{"compound": "MoTe2", "space_group": "P-6m2", "method": "r2SCAN+rVV10", "remark": "without LO-TO splitting", "highest Γ-point phonon frequency [1/cm]": 294, "observed": "MoTe2 (P63/mmc): highest zone-centre phonon = 290 cm⁻¹ (micro-Raman)"}